HSEsol gives TlSbP2S6 (P2_1) a calculated largest energy gap near the Fermi level of 2.980 eV and a calculated energy separation between the highest filled and lowest empty states of 2.980 eV. Measurements on it find a band gap of 2.34 eV (powder, diffuse reflectance).